DFT results

crystal & symmetry & case & functional & remark & highest optical phonon frequency at Γ [cm-1] & experimental value \\
\hline
orthorhombic niobium disilicide & Cmcm & (001)-plane biaxial strain: +1.2% & PBEsol & without LO-TO splitting & 436 & - \\
tetragonal CsRb$_{2}$TaPo$_{4}$ & I$\bar{4}$2m & - & PBEsol & without LO-TO splitting & 178 & - \\
CdSnS2 & P4/mmm & on the lattice of CdPbS2 & HSE06 & without LO-TO splitting & 160 & - \\
tetragonal Si$_{3}$CGe$_{2}$ & I$\bar{4}$m2 & uniaxial [110] strain of -2.4% & r²SCAN & without LO-TO splitting & 597 & - \\
TiO2-II & Pbcn & +2.4% uniaxial strain along [010] & r²SCAN & without LO-TO splitting & 818 & unstrained TiO2 (P42/mnm): highest zone-centre phonon 828 cm⁻¹ (300 K, polarised Raman) \\
tetragonal Zr$_{2}$TiCu & P4/mmm & - & PET-MAD-S 1.6 (machine-learned potential) & doubtful: it relaxed to a cell whose proportions differ from the given one's by over 8%; without LO-TO splitting & 210 & - \\
PbCd4Se5 & Imm2 & - & r²SCAN & without LO-TO splitting & 186 & - \\
tetragonal BeHg$_{4}$S$_{5}$ & I$\bar{4}$ & - & PET-OMAD-S+D3(BJ) (machine-learned potential) & without LO-TO splitting & 528 & - \\
rhombohedral InAl$_{4}$N$_{3}$As$_{2}$ & R3m & constrained to the InGa$_{4}$N$_{3}$As$_{2}$ lattice & PBEsol & without LO-TO splitting & 677 & - \\
hexagonal Nb$_{2}$AlN & P6$_{3}$/mmc & - & PET-OMat-S (machine-learned potential) & without LO-TO splitting & 608 & - \\
trigonal CaCd$_{2}$Sb$_{2}$ & P$\bar{3}$m1 & under 8 GPa pressure & PBEsol & without LO-TO splitting & 205 & - \\
orthorhombic Nb$_{2}$RuCu & Cmmm & - & HSE06 & without LO-TO splitting & 248 & - \\